Computed values

SnInCuAu₂ [P3m1, no. 156], -3% (11-20) biaxial strain by DFT (r2SCAN) → lattice parameter along the a axis 4.489 Å, c lattice constant 5.418 Å, crystal density 11.72 g/cm^3, average nearest-neighbor distance ⟨d_NN⟩ 2.683 Å, minimum distance from In to its nearest neighbors 2.703 Å, longest In bond length in the first coordination shell 3.344 Å
P-AuBr, -2.4% (001) biaxial strain by PBE+D3(BJ) → lowest optical-branch frequency at the BZ center (negative for an imaginary mode) 21.38 1/cm, mean electronic dielectric constant ε_∞ 6.791, zero-frequency electronic refractive index (directional average) 2.606
C11b WSi₂, (001) in-plane biaxial strain of -1.5%, no out-of-plane cell relaxation by PET-OMat-S (machine-learned potential) (remark: without LO-TO splitting) → ω_max(Γ) 439 1/cm [observed: WSi2 (I4/mmm): highest zone-centre phonon = 450 cm⁻¹ (film, Raman scattering)]
spinel Sn3N4 [Fd-3m] by DFT (PBE) → calculated E_g 0.61 eV [observed: band gap = 1.55 eV (γ, spinel)]
Si₄GeSn₃ [P2, no. 3], +1% axial strain in the [010] direction by DFT (r2SCAN) → calculated E_g 0.00 eV
In₅Y₂N₇ [R-3m, no. 166] by PET-MAD-S 1.6 (machine-learned potential) → heat of formation -0.55 eV/atom
Sr₈Sb₄OH₂ [I4/mmm, no. 139] by DFT (PBEsol) → orientationally averaged effective hole mass (harmonic average) 0.430 m0
Co3Pt2Ni3 [P-4m2], +1.6% biaxial strain in the (001) plane by DFT (LDA) → density of states within about 0.2 eV of the Fermi energy 1.308 states/eV per atom, spin polarization near the Fermi level -54.96 %, largest single-site spin moment (m_max) 1.665 μB, energy relative to the unstrained structure 4.691 meV/atom
FeLi₂Si₂O₆ [C2/c, no. 15] by PBE+U → lattice parameter along the a axis 5.913 Å, b-axis length 9.762 Å, c lattice constant 9.274 Å, lattice parameter β (conventional cell) 90.70 °
SiO₂ [P6₃22, no. 182], at a pressure of 6 GPa by PBEsol+D3(BJ) → volume per atom 13.4 A^3/atom [observed: SiO2 (P3221) at ambient pressure: volume = 12.57 Å³/atom (diffraction)]
CrAgCaF₆ [P-31c, no. 163] by PBE+U → lattice parameter along the a axis 5.689 Å, c lattice constant 9.503 Å
Ta₂AgSb₃ [P-4m2, no. 115] by DFT (PBEsol) → volume per atom 20.3 A^3/atom
Pt₃PdCo₃ [R3, no. 146] by PET-OMat-S (machine-learned potential) → C44 57.15 GPa
InGaAlP3 [Cm], -1.6% biaxial strain in the (100) plane by DFT (PBEsol) → orientationally averaged effective hole mass (harmonic average) 0.263 m0, energy relative to the unstrained structure 5.750 meV/atom, direction-averaged in-plane stress σ_ip (positive for tension) -2.608 GPa
zinc-blende ZnS [F-43m], -1.5% biaxial strain in the (001) plane by PBE+D3(BJ) → volume per atom 19.1 A^3/atom [observed: unstrained ZnS (F-43m): volume = 19.84 Å³/atom (diffraction)]
GaIn₃Se₃S [P3m1, no. 156], at a pressure of 4 GPa by PBE+D3(BJ) → orientationally averaged effective hole mass (harmonic average) 0.242 m0